First-principles data

At the rigid-ion Morse (force field) level, the calcium zinc oxide Ca$_{3}$ZnO$_{4}$ in Imm2 (remark: doubtful: it relaxed to a cell whose proportions differ from the given one's by over 8%) shows a lowest zone-centre optic mode frequency (negative when imaginary) of -98.96 cm^-1. At the r²SCAN level, the tungsten molybdenum oxide WMoO$_{6}$ in P4mm (remark: doubtful) shows a CBM effective mass of 0.26 m0. At the GGA-PBEsol level, BaSrTi$_{2}$O$_{6}$ (BST50) in Cm (+1% uniaxial strain along [100], other dimensions held) shows an average nearest-neighbor distance of 2.055 Å, a minimum first-shell coordination distance d$_{min}$ of Sr of 2.670 Å and a d$_{max}$ from Sr to its first coordination shell of 2.969 Å. At the r²SCAN level, SiGe in P$\bar{3}$m1 (+2.4% biaxial strain in the (11-20) plane) (remark: without LO-TO splitting) shows a highest Γ-point phonon frequency of 477 cm^-1. In experiments on Si0.5Ge0.5 (diamond-type random alloy, Fd-3m), the highest zone-centre phonon is 490 cm⁻¹ (film, 300 K, Raman scattering). At the GLLB-SC level, the aluminum gallium phosphide AlGa$_{3}$P$_{4}$ in P$\bar{4}$3m (+1.5% biaxial strain in the (001) plane) shows a calculated smallest valence-to-conduction band gap at the same k-point of 2.390 eV. According to PBE0@PBE, KAsO$_{2}$ (potassium arsenite) in Pbcm (+2% biaxial strain in the (100) plane, other dimensions held) has a calculated smallest valence-to-conduction band gap at the same k-point of 5.992 eV. At the GGA-PBEsol level, rutile titanium dioxide in P4$_{2}$/mnm (-2% uniaxial strain along [100]) shows a lowest zone-centre optic mode frequency (negative when imaginary) of 87.23 cm^-1, an ε$_{∞}$ (isotropic average) of 7.980 and a polarization-averaged long-wavelength refractive index of 2.825. Experimentally, unstrained TiO2 (rutile, P42/mnm) has an electronic permittivity of 7 and a refractive index of 2.903 (at 589 nm, higher of two principal indices). At the GGA-PBE level, the barium aluminum silicide Ba$_{3}$Al$_{2}$Si$_{2}$ in Immm (+3% biaxial strain in the (100) plane) shows an atomic volume of 33.2 Å³/atom. In experiments on unstrained Ba3Al2Si2 (Immm), the volume is 29.86 Å³/atom (diffraction). According to GGA-PBEsol, the tungsten tantalum silicide WTaSi$_{4}$ in Cmmm has a calculated band gap E$_{g}$ of 0.00 eV. According to PET-MAD-S 1.6 (machine-learned potential), LiBiPCl in Pmn2$_{1}$ has an atomic volume of 24.1 Å³/atom. According to GGA-PBE, calcite-type gallium borate in R$\bar{3}$c (+3% biaxial strain in the (0001) plane) (remark: doubtful) has a hole effective mass (harmonic mean over directions) of 1.481 m0 and an E(ε) − E(0) of 21.32 meV atom⁻¹. According to GGA-PBE, CuGaSeTe in P4/mmm has a calculated density of 6.731 g cm⁻³, an average nearest-neighbor distance of 2.739 Å, a unit cell dimension a of 3.874 Å, a c-axis lattice parameter of 5.586 Å and a ⟨d$_{NN}$⟩ (Cu site, 6-fold coordination) of 2.757 Å.